According to rev-vdW-DF2, NbSnS4 (No. 12) has an average volume per atom of 21.6 A^3/atom.
At the DFT-PBE level, Li2CoMn3O8 (No. 166) shows an average volume per atom of 9.6 A^3/atom.
According to DFT-PBE, LiI (Fm-3m) has an average volume per atom of 27.3 A^3/atom. Experiment gives it a volume of 27.00 Å³/atom (diffraction).
According to MACE-MPA-0 (machine-learned potential), SrAl2ZrO6 (P4/mmm) (at 4 GPa) has an average volume per atom of 10.1 A^3/atom.
At the PBE+D3(BJ) level, trigonal Se (No. 154) (under biaxial strain of +0.8% in the (0001) plane) shows an average volume per atom of 24.7 A^3/atom. In the lab, unstrained Se (P3221) shows a volume of 27.10 Å³/atom (diffraction).
At the DFT-PBE level, ordered NiS0.5Se0.5 (No. 115) shows an average volume per atom of 17.5 A^3/atom.
According to DFT-PBEsol, AlIn5As6 (No. 8) (-1% axial strain in the [010] direction) has an average volume per atom of 27.0 A^3/atom.
According to DFT-PBE, Nb3TiN4 (P-6m2) has an average volume per atom of 10.7 A^3/atom.
According to PET-OMat-S (machine-learned potential), Ti5Co11 (P4mm) (+0.8% biaxial strain in the (100) plane) has an average volume per atom of 12.0 A^3/atom.
According to MACE-MPA-0 (machine-learned potential), CuAlO2 (P4mm) has an average volume per atom of 11.6 A^3/atom. Experiment gives CuAlO2 (R-3m) a volume of 10.04 Å³/atom (diffraction).
According to CHGNet 0.3.0 (machine-learned potential), CdZnW2O8 (No. 3) (+0.8% axial strain in the [001] direction) has an average volume per atom of 12.5 A^3/atom.
According to PET-OMAD-S (machine-learned potential), HfNi4Sn (F-43m) (+1% biaxial strain in the (001) plane) has an average volume per atom of 13.3 A^3/atom.
According to DFT (r2SCAN), LiCuH2 (No. 123) has an average volume per atom of 7.9 A^3/atom.
At the DFT (r2SCAN) level, InAl2As2Sb (Imm2) shows an average volume per atom of 26.7 A^3/atom.
At the PBE+D3(BJ) level, In2SSe2 (No. 164) shows an average volume per atom of 24.6 A^3/atom.
According to DFT (r2SCAN), In4Al2As3Sb3 (No. 8) has an average volume per atom of 29.6 A^3/atom.